compound & symmetry & case & method & remark & result & observed \\
\hline
GaH5K2 & P4/mmm, #123 & - & N12 & without LO-TO splitting & ω_max(Γ) 1429 cm^-1 & - \\
Al4Si4AsP3 & Cm & - & rev-vdW-DF2 & doubtful & electron band mass 0.36 m_0 & - \\
SiO2 & Ibam & -1.2% biaxial strain in the (010) plane & DFT (r2SCAN) & - & ε(0) 4.4 & unstrained SiO2 (amorphous, fused quartz): static permittivity 3.9 (at 1 MHz) \\
S6SnZr2 & C2/m, #12 & - & DFT (LDA) & - & ΔHf -1.42 eV per atom & - \\
LaPdSi & P-6m2, #187 & +1.2% axial strain in the [1-100] direction & r2SCAN-L & - & cell volume per atom 22.6 Å^3/atom & - \\
KRbAl2S4 & Pm & - & DFT (LDA) & - & electron band mass 0.35 m_0 & - \\
CdK2O4Ti & I-4, #82 & - & DFT-PBEsol & doubtful & directionally averaged hole effective mass (harmonic mean) 5.837 m_0 & - \\
Al3As5GaIn & Imm2, #44 & - & DFT-PBEsol & - & ΔHf -0.35 eV per atom & - \\
Al4CdRhY2 & Amm2, #38 & - & DFT (r2SCAN) & - & dimensionless electron–phonon coupling λel-ph 0.359; conduction-electron mean free path at 300 K 7.112 nm & - \\
Ca2O3Sr & P-3m1, #164 & at a pressure of 6 GPa & rSCAN & - & calculated Eg^dir 4.215 eV & - \\
AsCu3Te4 & I-42m, #121 & - & SOGGA & - & density of states within about 0.2 eV of the Fermi energy 0.382 states/eV per atom & - \\
3R-tantalum diselenide & - & - & r2SCAN+D3(BJ) & - & density of states within about 0.4 eV of the Fermi energy 0.628 states/eV per atom & - \\
As3In6NP2 & P3m1, #156 & +2% biaxial strain parallel to (0001) & r2SCAN+D3(BJ)-ATM & - & strain-induced change in total energy 8.150 meV/atom; mean biaxial stress (tension positive) 2.538 GPa & - \\
MnAl & Pm-3m & - & DFT-PBEsol & without LO-TO splitting & ω_max(Γ) 347 cm^-1 & - \\
SeTe2 & P6_3mc, #186 & +1% axial strain in the [1-100] direction & HSE06+D3 & - & calculated Eg^dir 0.853 eV; strain-induced change in total energy 0.644 meV/atom; uniaxial stress (+ tensile, − compressive) 0.578 GPa & - \\
PbSnTe2 & R3m, #160 & - & WC & - & calculated energy band gap 0.38 eV & - \\
F6SnSr & P312, #149 & strained +3.6% in shear between [11-20] and [1-100] & DFT (r2SCAN) & - & lowest zone-centre optic mode frequency (negative when imaginary) 50.94 cm^-1; ε∞ (isotropic average) 1.974; n_avg (long-wavelength limit, mean over directions) 1.405 & - \\
Br5ClMgPb2 & Cm, #8 & - & PET-OMat-S (machine-learned potential) & - & arithmetic mean of the Voigt and Reuss shear moduli 4.39 GPa; VRH Young's modulus 10.79 GPa; Hill-averaged Poisson ratio 0.227; longitudinal sound speed in the polycrystalline material 1.613 km s⁻¹; shear sound speed (polycrystalline) 0.958 km s⁻¹; θD from elastic constants 97.82 K & - \\
Ca6HfS8 & Fm-3m & - & DFT-PBEsol & - & cell volume per atom 23.3 Å^3/atom & - \\
LaYO3 (lanthanum yttrium oxide) & P3m1, #156 & -0.75% biaxial strain parallel to (0001) & DFT-PBEsol & - & strain-induced change in total energy 1.469 meV/atom; mean biaxial stress (tension positive) -2.035 GPa & - \\
CNNbRu & Amm2, #38 & - & BEEF-vdW & - & cell volume per atom 10.7 Å^3/atom & - \\
Fe5Ga & C2/m & - & DFT (r2SCAN) & - & net magnetic moment μ 2.09 μB per atom & - \\
Al2InZr & I-4m2, #119 & - & hybrid DFT (HSE06) & - & calculated energy band gap 0.00 eV & - \\
MgO2Zn & P-6m2, #187 & at a pressure of 3 GPa & GW (G0W0@PBE) & - & calculated energy band gap 3.09 eV & MgO2Zn (alloy, P63mc): band gap 4.5 eV (film) \\
delafossite AgAlO2 & R-3m & - & DFT (r2SCAN) & without LO-TO splitting & ω_max(Γ) 713 cm^-1 & highest zone-centre phonon 711 cm⁻¹ (3-layer polytype, powder, Raman) \\
Bi2P6Sn3 & R3m, #160 & - & SevenNet-l3i5 (machine-learned potential) & without LO-TO splitting & ω_max(Γ) 213 cm^-1 & - \\
Ba2In2O5 (barium indate) & P4/mmm, #123 & - & TM & doubtful: the gap is so narrow that the bands may be inverted & directionally averaged hole effective mass (harmonic mean) 0.749 m_0 & - \\
Bi2In4PSb & P-4m2, #115 & - & M11 & doubtful: the run may have ended in a false, metastable or unconverged electronic or spin state & calculated Eg^dir 1.512 eV & - \\
Mg7In & P-6m2 & - & BEEF-vdW & - & lowest zone-centre optic mode frequency (negative when imaginary) 79.58 cm^-1 & - \\
MgGeN2 (magnesium germanium nitride) & R-3m, #166 & -1% biaxial strain parallel to (10-10) & HSE06+BSE & - & n(589 nm) with excitonic effects 2.479 & - \\
AgCu3 & I4/mmm, #139 & - & HSE12 & - & cell volume per atom 13.5 Å^3/atom & - \\
Ni6TaV & Cmmm, #65 & +3% axial strain in the [100] direction & PET-OMAD-S (machine-learned potential) & without LO-TO splitting & ω_max(Γ) 274 cm^-1 & - \\